Calculated properties

Task: estimate the HSE06@PBE result for GaS (gallium(II) sulfide) (space group R3̄m) (-1% uniaxial strain along [1-100]).
Answer: computed band gap 2.27 eV
In experiments on GaS (3-layer polytype, R-3m), the band gap is 2.55 eV (film, room-temperature photoluminescence).

Task: estimate the GLLB-SC result for Ba₂NBr (space group R3̄m).
Answer: computed band gap 2.68 eV

Task: estimate the GW (G₀W₀@PBE) result for K2ClI (space group P4/mmm) (at 1 GPa).
Answer: computed band gap 5.32 eV

Q: What does HSE06@PBE give for In₂GaAlS₅O (space group Cm) (-1.2% uniaxial strain along [010])?
A: The computed band gap is 1.39 eV.

Q: What does PBEsol give for wurtzite boron phosphide (space group P6₃mc) (at 7.5 GPa)?
A: The computed band gap is 0.63 eV.
When BP (F-43m) at ambient pressure is measured, the band gap is 2.0 eV (300 K).

Task: estimate the GW (G₀W₀@PBE) result for InAlPAs (space group P3m1) (+0.5% biaxial strain in the (0001) plane).
Answer: computed band gap 1.91 eV

Task: estimate the HSE06@PBE result for HfZr3O8 (space group Pmm2).
Answer: computed band gap 6.18 eV

Task: estimate the LDA result for MoSeTe (space group P-6m2).
Answer: computed band gap 0.58 eV

Q: What does PBEsol give for AgInV₂O₆ (space group P4/mmm) (at 4 GPa)?
A: The computed band gap is 0.00 eV.

Task: estimate the HSE06 result for TaSbO₅ (space group Pm).
Answer: computed band gap 3.15 eV

Task: estimate the r2SCAN result for CoNi₃Sn₄ (space group P2/m).
Answer: computed band gap 0.00 eV

Q: What does AM05 give for SrZnF₄ (space group Cmc2₁)?
A: The computed band gap is 4.79 eV.

Q: What does GW (G₀W₀@PBE) give for Bi2O2Se (space group I4/mmm) (-0.8% uniaxial strain along [001])?
A: The computed band gap is 1.08 eV.

Task: estimate the GW (G₀W₀@PBE) result for MgZnO2 (space group R3m) (+1.6% biaxial strain in the (0001) plane).
Answer: computed band gap 3.28 eV
Experiment gives Mg0.5Zn0.5O (alloy) a band gap of 4.5 eV (film, metastable solid solution).

Task: estimate the PBEsol result for Cd₂Os₂O₇ (cadmium osmate) (space group Fd3̄m) (-3% uniaxial strain along [111], other dimensions held).
Answer: computed band gap 0.00 eV
Experimentally, unstrained Cd2Os2O7 (pyrochlore, Fd-3m) has a band gap of 0.08 eV (resistivity).

Task: estimate the PBEsol result for K₂YTe₂F (space group Cmmm).
Answer: computed band gap 0.92 eV